When MgZrIrIn [F-43m, #216] (ε_[110] = +3%, uniaxial) is calculated with r2SCAN meta-GGA, the calculated smallest direct gap is 1.490 eV.
We ran GW (G0W0 from r2SCAN) on InScGe2O7 [C2, #5] and found that its calculated smallest direct gap is 5.210 eV.
When K5CuO2Te [P4/mmm, #123] is calculated with HSE06 hybrid DFT, the calculated smallest direct gap is 2.595 eV.
We ran HSE06 hybrid DFT on Ca2STe [R-3m] and found that its calculated smallest direct gap is 3.149 eV.
We ran DD-RSH-CAM on Rb6OTe2 [P-3m1] and found that its calculated smallest direct gap is 3.480 eV.
We ran HSE06 hybrid DFT on NaMg4PAs2 [P4/mmm] and found that its calculated smallest direct gap is 1.734 eV.
When Zn3Se2Te [Pmm2, #25] is calculated with evGW@r2SCAN, the calculated smallest direct gap is 2.452 eV.
We ran HSE06 hybrid DFT on FrLuS2 [P63/mmc, #194] and found that its calculated smallest direct gap is 3.266 eV.
When AgCuHgSnTe4 [I-4, #82] (at p = 6 GPa) is calculated with HSE12s, the calculated smallest direct gap is 0.526 eV.
When HfSiO4 [I41/amd, #141] (+3% equibiaxial strain in (001), other strain components zero) is calculated with DSH, the calculated smallest direct gap is 8.636 eV.
We ran HSE06 hybrid DFT on MgZnO2 [Cmmm, #65] (at p = 3 GPa) and found that its calculated smallest direct gap is 3.839 eV. In the lab, MgZnO2 (alloy, P63mc) shows a band gap of 4.5 eV (film).
We ran HSE06+D3 on AlSiS3 [P-31m] (on the lattice of InSiS3) and found that its calculated smallest direct gap is 3.258 eV.